Simulation summary

Within QSGW, AlN [F-43m] (+0.75% uniaxial strain along [111]) is found to have a calculated smallest direct gap of 6.738 eV. When AlN (F-43m) is measured, the smallest direct gap is 5.93 eV (film, spectroscopic ellipsometry). CaSc2ZrO6 [R3] (+1.2% shear strain between [11-20] and [0001]) was studied in HSE06, where its calculated smallest direct gap equals 6.200 eV. Within r²SCAN+D4+SOC, alpha-HgS is found to have a calculated smallest direct gap of 1.920 eV. Experiment gives HgS (P3221) a band gap of 2.03 eV (α (cinnabar), 298 K, direct). Within HSE06, orthorhombic SnSi3 [Pmmn] ((010) plane strained biaxially by -2.25%) is found to have a calculated smallest direct gap of 0.584 eV, an E_strain of 13.27 meV per atom and an average in-plane stress (σxx + σyy)/2 (tensile > 0) of -4.122 GPa. tetragonal PbPtO4 [I4_1md] was studied in HSE06, where its calculated smallest direct gap equals 2.112 eV. tetragonal Mg4ZnO5 [I4/mmm] (at a pressure of 12 GPa) was studied in TASK, where its calculated smallest direct gap equals 6.177 eV. Within r²SCAN, monoclinic Be2F3I [Cm] is found to have a calculated smallest direct gap of 5.580 eV. Within mTASK, InN (ε_biax = -4.5% in the (10-10) plane, all other strains zero) is found to have a calculated smallest direct gap of 0.664 eV. Measurements on unstrained InN (P63mc) find a band gap of 0.7 eV (photoluminescence). rhombohedral KTaO3 [R-3] was studied in PBEsol, where its calculated smallest direct gap equals 4.701 eV. When KTaO3 (Pm-3m) is measured, the smallest direct gap is 4.35 eV (single crystal, spectroscopic ellipsometry). Within HSE12s, cubic NaAg2AlF6 [Fm-3m] is found to have a calculated smallest direct gap of 5.319 eV. Within HSE06+D3(BJ), C2MgN2S2 [P21/c] (on the lattice of C2HgN2S2) is found to have a calculated smallest direct gap of 4.399 eV. Within M06-SX, orthorhombic CdSb2 [Pna2_1] is found to have a calculated smallest direct gap of 1.262 eV. Within r²SCAN, triclinic TlHHfF6 [P1] is found to have a calculated smallest direct gap of 6.173 eV. Al2S3 [C2/m] was studied in PBEsol, where its calculated smallest direct gap equals 1.815 eV. As measured, Al2S3 (α, P61) has a band gap of 4.1 eV (300 K). BaCa2I6 [R-3m] (on the lattice of BaPb2I6) was studied in rVV10, where its calculated smallest direct gap equals 3.333 eV. Within WC, orthorhombic SiC [Imm2] ((100) plane strained biaxially by +0.8%) is found to have a calculated smallest direct gap of 1.703 eV. In experiments on unstrained SiC (cubic, F-43m), the smallest direct gap is 6.0 eV (300 K). Within HSE06, orthorhombic Mg2Zn3Te5 [Imm2] is found to have a calculated smallest direct gap of 2.527 eV. Within HSE06, InAlPSb [Pmm2] is found to have a calculated smallest direct gap of 0.931 eV. Within LDA+SOC, HgBe3Te4 [Amm2] is found to have a calculated smallest direct gap of 0.695 eV. Within r²SCAN, wurtzite ZnS [P63mc] (-4.5% uniaxial strain along [1-100], other dimensions held) is found to have a calculated smallest direct gap of 2.808 eV. Experimentally, unstrained ZnS (2H, P63mc) has a band gap of 3.91 eV (2 K, gap at Gamma). Within GW (G₀W₀@HSE06), orthorhombic In3GaP2As2 [Amm2] (under +2.25% shear between [100] and [010]) is found to have a calculated smallest direct gap of 0.943 eV. Within r²SCAN, GaAl2N3 [I-4m2] (-3% uniaxial strain along [001]) is found to have a calculated smallest direct gap of 3.867 eV. When GaAl2N3 (alloy, P63mc) is measured, the band gap is 4.87 eV (film, optical transmittance and reflectance). tetragonal Ga4SnSb2Te [I-42m] (at a pressure of 4 GPa) was studied in r²SCAN, where its calculated smallest direct gap equals 0.839 eV. trigonal Ca2TeCl2 [P-3m1] (fixed Sr2TeCl2 cell) was studied in r²SCAN, where its calculated smallest direct gap equals 3.432 eV.